Computed values

Task: estimate the DFT-HSE06 result for rhombohedral double perovskite Ba$_{2}$BiTaO$_{6}$ (external pressure of 2 GPa).
Answer: unit-cell parameter a 6.054 Å, lattice constant c 14.61 Å, density 8.171 g/cc, nearest-neighbor distance averaged over all atoms 2.163 Å, shortest bond length from O to its first coordination sphere 1.988 Å and largest O–ligand distance in the first coordination shell 1.988 Å

Q: What does DFT-r2SCAN give for ZrMn2Zn3 (P4/mmm) (-2% biaxial strain in the (001) plane)?
A: The unit-cell parameter a is 3.056 Å, the lattice constant c is 9.923 Å, the density is 7.117 g/cc, the nearest-neighbor distance averaged over all atoms is 2.683 Å, the shortest bond length from Zn to its first coordination sphere is 2.636 Å and the largest Zn–ligand distance in the first coordination shell is 3.056 Å.

Q: What does DFT-PBEsol give for UIr$_{3}$B$_{2}$ (P6/mmm)?
A: The unit-cell parameter a is 5.390 Å, the lattice constant c is 3.143 Å, the density is 17.57 g/cc, the nearest-neighbor distance averaged over all atoms is 2.361 Å, the shortest bond length from U to its first coordination sphere is 3.112 Å and the largest U–ligand distance in the first coordination shell is 3.143 Å.
In experiments on it, a = 5.369, c = 3.181 Å (diffraction).

Task: estimate the r²SCAN+D3(BJ) result for C$_{3}$Se$_{8}$ (P$\bar{1}$) (external pressure of 1.5 GPa).
Answer: unit-cell parameter a 4.302 Å, lattice parameter b 9.576 Å, lattice constant c 12.08 Å, density 4.611 g/cc, nearest-neighbor distance averaged over all atoms 1.903 Å and shortest bond length from C to its first coordination sphere 1.353 Å

Q: What does DFT-PBEsol give for Pd$_{5}$As (C2/m)?
A: The unit-cell parameter a is 5.517 Å, the lattice parameter b is 7.677 Å, the lattice constant c is 8.421 Å, the density is 11.42 g/cc, the nearest-neighbor distance averaged over all atoms is 2.479 Å and the lattice angle β of the conventional cell is 98.26 deg.
In experiments on it, a = 5.514, b = 7.725, c = 8.427 Å (X-ray diffraction, on the paper's own axes). In experiments on Pd5As (monoclinic), the density is 11.33 g/cm³ (single crystal, measured density).

Task: estimate the DFT-PBEsol result for RhCoPtAl (Pmmm) (moments aligned in the same direction).
Answer: unit-cell parameter a 3.517 Å, lattice parameter b 3.804 Å, lattice constant c 3.871 Å, density 12.31 g/cc and nearest-neighbor distance averaged over all atoms 2.590 Å

Task: estimate the DFT-r2SCAN result for CaAg$_{2}$ (Imma) (biaxially strained by -1% in the (001) plane).
Answer: unit-cell parameter a 4.635 Å, lattice parameter b 7.220 Å, lattice constant c 8.211 Å, density 6.184 g/cc, nearest-neighbor distance averaged over all atoms 2.899 Å and shortest bond length from Ca to its first coordination sphere 3.220 Å
Measurements on CaAg2 (Imma) find a = 4.68, b = 7.26, c = 8.14 Å (diffraction, on the paper's own axes).

Q: What does DFT-PBEsol give for Sc3HfCo4 (Pmmm) (-0.75% biaxial strain in the (001) plane)?
A: The unit-cell parameter a is 3.072 Å, the lattice parameter b is 4.327 Å, the lattice constant c is 8.782 Å, the density is 7.811 g/cc, the nearest-neighbor distance averaged over all atoms is 2.645 Å and the shortest bond length from Hf to its first coordination sphere is 2.629 Å.

Q: What does DFT-PBEsol give for U3RuRh2Sn3 (P-6) (+1.5% biaxial strain in the (0001) plane)?
A: The unit-cell parameter a is 7.337 Å, the lattice constant c is 3.917 Å, the density is 12.52 g/cc, the nearest-neighbor distance averaged over all atoms is 2.791 Å, the shortest bond length from U to its first coordination sphere is 2.917 Å and the largest U–ligand distance in the first coordination shell is 3.325 Å.

Task: estimate the DFT-r2SCAN result for In$_{4}$NP$_{2}$As (P3m1).
Answer: unit-cell parameter a 4.052 Å, lattice constant c 13.34 Å, density 5.343 g/cc and nearest-neighbor distance averaged over all atoms 2.425 Å

Q: What does DFT-r2SCAN give for Hf$_{3}$In$_{2}$ (R$\bar{3}$m) (external pressure of 2 GPa)?
A: The unit-cell parameter a is 4.916 Å, the lattice constant c is 15.21 Å, the density is 11.97 g/cc and the nearest-neighbor distance averaged over all atoms is 2.945 Å.

Q: What does DFT-PBEsol give for LaMnNP (P4/nmm) (spin-unpolarized)?
A: The unit-cell parameter a is 3.789 Å, the lattice constant c is 8.022 Å, the density is 6.885 g/cc and the nearest-neighbor distance averaged over all atoms is 2.040 Å.

Q: What does DFT-r2SCAN give for SrCu$_{2}$O$_{3}$ (Cmmm) (-1.5% uniaxial strain parallel to [001])?
A: The unit-cell parameter a is 3.935 Å, the lattice parameter b is 11.53 Å, the lattice constant c is 3.463 Å, the density is 5.555 g/cc, the nearest-neighbor distance averaged over all atoms is 2.017 Å and the shortest bond length from Cu to its first coordination sphere is 1.894 Å.
Measurements on SrCu2O3 (Cmmm) find a = 3.93 Å (290 K, powder X-ray diffraction, on the paper's own axes).

Task: estimate the DFT-PBEsol result for Pb$_{2}$Sn$_{2}$ZnS$_{5}$ (R3m).
Answer: unit-cell parameter a 3.997 Å, lattice constant c 49.37 Å, density 6.398 g/cc and nearest-neighbor distance averaged over all atoms 2.788 Å

Q: What does HSE06+D3 give for C$_{6}$Br$_{2}$N$_{4}$S$_{2}$ (P2$_{1}$/c) (external pressure of 6 GPa)?
A: The unit-cell parameter a is 3.502 Å, the lattice parameter b is 7.170 Å, the lattice constant c is 15.11 Å, the density is 3.148 g/cc, the nearest-neighbor distance averaged over all atoms is 1.452 Å and the average distance from the Br site to its first coordination shell is 1.840 Å.

Q: What does DFT-HSE06 give for LiAg$_{2}$TaSe$_{4}$ (I$\bar{4}$)?
A: The unit-cell parameter a is 6.013 Å, the lattice constant c is 11.68 Å, the density is 5.660 g/cc, the nearest-neighbor distance averaged over all atoms is 2.493 Å, the shortest bond length from Li to its first coordination sphere is 2.562 Å and the largest Li–ligand distance in the first coordination shell is 2.562 Å.